First-principles data

compound & symmetry & case & expt. & functional & remark & cell volume per atom [Å³/atom] \\
\hline
CdKTlO$_2$ & I4mm, no. 107 & - & - & SevenNet-l3i5+D3(BJ) (machine-learned potential) & doubtful: it relaxed to a cell whose proportions differ from the given one's by over 8% & 22.0 \\
TaIr & P4/mmm & - & TaIr (Pmma): volume 15.47 Å³/atom (diffraction) & DFT (PBEsol) & - & 15.6 \\
AgInTe2 & Pmn21 & - & AgInTe2 (I-42d): volume 33.02 Å³/atom (diffraction) & DFT (PBEsol) & - & 33.2 \\
SnSc$_4$GeS$_2$ & P2/c, no. 13 & 2 + 2 superlattice & - & PET-MAD-S 1.6 (machine-learned potential) & - & 20.2 \\